cubic zirconium(III) nitride was studied in DFT-LDA, where its computed E_g equals 0.0 eV. As measured, ZrN (Fm-3m) has a band gap of 0 eV (a metal, no gap).
Within PET-OMAD-S (machine-learned potential), orthorhombic ordered GaAs0.8Sb0.2 [#44] is found to have a Θ_D (elastic) of 298.1 K.
Within PET-OMAD-S (machine-learned potential), rhombohedral iridium [#166] is found to have a G_H of 208.1 GPa, a Hill-averaged Young's modulus of 525.7 GPa, an energy relative to the face-centred cubic (fcc) structure of 45.66 meV per atom, a VRH Poisson's ratio of 0.263, a longitudinal acoustic velocity (polycrystalline average) of 5.336 km s⁻¹ and a transverse sound velocity v_t of the polycrystalline aggregate of 3.025 km s⁻¹. In experiments on Ir (Fm-3m), the Young's modulus is 530 GPa and the longitudinal speed of sound is 5285 m/s (polycrystal, 293 K). In experiments on Ir (fcc, Fm-3m), the shear modulus is 210 GPa (298 K, annealed), the Poisson's ratio is 0.26 (298 K, annealed) and the transverse speed of sound is 3050 m/s.
Within GGA-PBEsol, SrZrTeO6 [P312] is found to have a low-frequency dielectric constant of 12.
Within BLYP, monoclinic Nb2Re3 [#12] is found to have an E_form of -0.1 eV per atom.
orthorhombic La3P2Te [#71] was studied in HSE (remark: without LO-TO splitting), where its highest phonon wavenumber at q = 0 (without LO–TO splitting) equals 257 1/cm.
Within HSE, trigonal caesium zirconium chloride [#164] (+0.5% uniaxial strain along [1-100]) is found to have a volume of 33 Å³/atom. When unstrained Cs2ZrCl6 (Fm-3m) is measured, the volume is 31.50 Å³/atom (diffraction).
Within HSE, SnGe2C2 [Imm2] is found to have a computed E_g of 0.0 eV.
Within PET-OMAD-S (machine-learned potential), V3Mo2Rh [P4/mmm] is found to have a lowest optical phonon frequency at Γ (imaginary shown as negative) of 92.23 1/cm.
Within HSE03, cubic La6Al2O [#225] is found to have a computed E_g of 0.0 eV.
cubic MgYScAl [#216] was studied in DFT-LDA (remark: without LO-TO splitting), where its highest phonon wavenumber at q = 0 (without LO–TO splitting) equals 264 1/cm.
Within GGA-PBEsol, orthorhombic La2OTeS [#46] (remark: doubtful) is found to have a low-frequency dielectric constant of 27.
Within HSE, rhombohedral FrOsF6 [#166] (+1% biaxial strain in the (10-10) plane) is found to have a net spin moment of 0.4 Bohr magnetons per atom.
Within GGA-PBEsol, monoclinic ordered Ga0.25Al0.75N [#8] (-1.5% biaxial strain in the (001) plane) is found to have a computed lowest direct band-gap energy E_dir of 3.540 eV. As measured, Ga0.25Al0.75N (alloy, wurtzite, P63mc) has a band gap of 5.25 eV (film, 300 K, deep-UV photoluminescence).
monoclinic ZnPb2Br5Cl [#8] was studied in HSE, where its computed E_g equals 3.9 eV.
Within PET-OMat-S+D3(BJ) (machine-learned potential), rhombohedral Rb5CuSb2 [#166] is found to have an E_form of -0.3 eV per atom.
CaZnAsN [P4/nmm] was studied in PET-OMat-S (machine-learned potential) (remark: without LO-TO splitting), where its highest phonon wavenumber at q = 0 (without LO–TO splitting) equals 713 1/cm.
Within PBEsol+DMFT, Ba2LaFeO6 [Fm-3m] (on the lattice of Ba2ScFeO6) is found to have a computed E_g of 1.9 eV.
Within PET-OMAD-S (machine-learned potential), monoclinic CaCdV2O7 [#5] is found to have a G_H of 27.44 GPa, a Hill-averaged Young's modulus of 74.11 GPa, a highest Gamma-point phonon wavenumber of the calculated cell of 905.9 1/cm, an energy of mixing ΔE_mix (reference states: Cd2V2O7 and Ca2V2O7, both in space group C2/m) of 1.242 meV per atom, a VRH Poisson's ratio of 0.350 and a longitudinal acoustic velocity (polycrystalline average) of 5.540 km s⁻¹.
Within HSE06+D3(BJ), ZrTiS4Br4 [C2] is found to have a computed lowest direct band-gap energy E_dir of 2.045 eV.
Within HSE, rhombohedral Ca2LaTaO6 [#148] is found to have a volume of 14 Å³/atom.
orthorhombic Al3NPAs [#44] was studied in PET-OMat-S (machine-learned potential), where its lowest optical phonon frequency at Γ (imaginary shown as negative) equals 100.8 1/cm, its average lattice thermal conductivity at room temperature equals 21.46 W/mK and its lattice thermal conductivity (κ_xx + κ_yy + κ_zz)/3 at room temperature with one isotope per element equals 21.46 W/mK.
Within r²SCAN, monoclinic MgZn2SeTeS [#8] is found to have a lowest optical phonon frequency at Γ (imaginary shown as negative) of 44.12 1/cm.
Within HISS, monoclinic PdNb2Te6 [#12] is found to have a computed E_g of 0.0 eV.
Within r²SCAN, tetragonal ordered Mg0.5Zn0.5Te [#115] is found to have a volume of 31 Å³/atom.
Within vdW-DF-cx, orthorhombic dicalcium germanate [#55] is found to have an E_form of -2.8 eV per atom.
BeCdO2 [I-42d] (at 3 GPa) was studied in TPSSh, where its computed E_g equals 2.4 eV.
Within HISS, orthorhombic ordered Rb0.5K0.5BrF [#63] (-1.5% biaxial strain in the (100) plane) is found to have a computed E_g of 4.2 eV.
Within r2SCAN+D3(BJ), trigonal Ba2Mg2O2SeTe [#156] is found to have an E_form of -2.3 eV per atom.
zircon-type LuVO4 [I41/amd] was studied in r2SCAN+rVV10, where its E_form equals -3.3 eV per atom.
Within rMS-RPBEl, LaLuV2O8 [I-4m2] (+0.5% biaxial strain in the (001) plane) is found to have a volume of 14 Å³/atom.
GaAlAsSb [Pmm2] (-1% biaxial strain in the (001) plane) was studied in AK13, where its computed E_g equals 1.0 eV.